{"formula": "WSi", "sg": "Pm-3m", "xc": "PET-MAD-S 1.6 (machine-learned potential)", "volume per atom [Å³/atom]": 14.0}
{"formula": "zircon-type YAsO4", "sg": "I41/amd", "xc": "GGA-PBEsol", "volume per atom [Å³/atom]": 13.1, "expt.": "volume 12.40 Å³/atom (diffraction)"}
{"formula": "δ-NTi", "case": "-3.6% [110] uniaxial strain", "xc": "GGA-PBEsol", "volume per atom [Å³/atom]": 9.1, "expt.": "unstrained NTi (Fm-3m): volume 9.49 Å³/atom (diffraction)"}
{"formula": "GeHfSiZr", "sg": "P4/mmm", "xc": "LDA", "volume per atom [Å³/atom]": 18.7}
{"formula": "H3KMg", "sg": "Pm-3m", "case": "-2.25% [111] uniaxial strain", "xc": "PBE+D3(BJ)", "volume per atom [Å³/atom]": 12.1, "expt.": "unstrained H3KMg (Pm-3m): volume 13.04 Å³/atom (diffraction)"}
{"formula": "BiSr2", "sg": "I4/mmm", "xc": "revTPSS", "volume per atom [Å³/atom]": 39.3, "expt.": "volume 36.98 Å³/atom (diffraction)"}
{"formula": "CdSSeZn", "sg": "P3m1", "xc": "GGA-PBEsol", "volume per atom [Å³/atom]": 23.6}
{"formula": "BaPbF4", "sg": "P4/mmm", "xc": "GGA-PBEsol", "remark": "doubtful", "volume per atom [Å³/atom]": 18.1}
{"formula": "wurtzite CdTe", "sg": "P63mc", "xc": "GGA-PBEsol", "volume per atom [Å³/atom]": 34.2, "expt.": "CdTe (F-43m): volume 34.01 Å³/atom (diffraction)"}
{"formula": "2H-LiNbS2", "case": "at a pressure of 3 GPa", "xc": "PET-OMat-S (machine-learned potential)", "volume per atom [Å³/atom]": 15.5, "expt.": "LiNbS2 (P63/mmc) at ambient pressure: volume 15.49 Å³/atom (diffraction)"}
{"formula": "B2 CuPd", "sg": "Pm-3m", "case": "+2% [110] uniaxial strain", "xc": "LDA", "volume per atom [Å³/atom]": 12.7, "expt.": "unstrained CuPd (Pm-3m): volume 13.34 Å³/atom (diffraction)"}
{"formula": "pyrite-type MgTe2", "sg": "Pa-3", "xc": "BLYP", "volume per atom [Å³/atom]": 32.1, "expt.": "volume 28.89 Å³/atom (diffraction)"}
{"formula": "SeZn", "sg": "Cmc21", "xc": "GGA-PBEsol", "volume per atom [Å³/atom]": 22.4, "expt.": "SeZn (F-43m): volume 22.76 Å³/atom (diffraction)"}
{"formula": "CNNaO", "sg": "R3m", "xc": "vdW-DF-C09", "volume per atom [Å³/atom]": 13.8, "expt.": "volume 13.93 Å³/atom (diffraction)"}
{"formula": "Sr2NCl", "sg": "R-3m", "xc": "vdW-DF2", "volume per atom [Å³/atom]": 24.4, "expt.": "volume 22.81 Å³/atom (diffraction)"}
{"formula": "Ruddlesden-Popper O4Sr2Ti", "sg": "I4/mmm", "case": "-1% [001] uniaxial strain", "xc": "rigid-ion Morse (force field)", "volume per atom [Å³/atom]": 13.8, "expt.": "unstrained O4Sr2Ti (I4/mmm): volume 13.58 Å³/atom (diffraction)"}